DFT results

calcium cadmium chloride CaCdCl4 in P2/m, monoclinic by PBE+D4 => average volume per atom 26.1 Å3/atom
titanium tantalum aluminum carbide TiTa8AlC6 in P-6m2, hexagonal, +1.2% biaxial strain in the (0001) plane by PBEsol => average volume per atom 13.0 Å3/atom
TaTiC2 in P4/mmm, +2.4% uniaxial strain along [100] by PBE => average volume per atom 10.9 Å3/atom
zinc-blende InSb, +1% uniaxial strain along [110] by MACE-MPA-0 (machine-learned potential) => average volume per atom 36.3 Å3/atom; vs experiment: unstrained InSb (F-43m): volume 34.12 Å³/atom (diffraction)
Au3Bi3In2Sn intermetallic in P3m1, trigonal, +1% biaxial strain in the (0001) plane by PBE => average volume per atom 27.7 Å3/atom
SnSi4Ge5 in R3m, rhombohedral, -1% biaxial strain in the (0001) plane by MACE-MPA-0 (machine-learned potential) => average volume per atom 22.8 Å3/atom
PtAg intermetallic in P-6m2, hexagonal, +1.5% uniaxial strain along [0001] by PET-OMat-S (machine-learned potential) => average volume per atom 16.6 Å3/atom
Cs3RbLi2In2I12 in R3m, rhombohedral by PET-MAD-S 1.6 (machine-learned potential) => average volume per atom 41.2 Å3/atom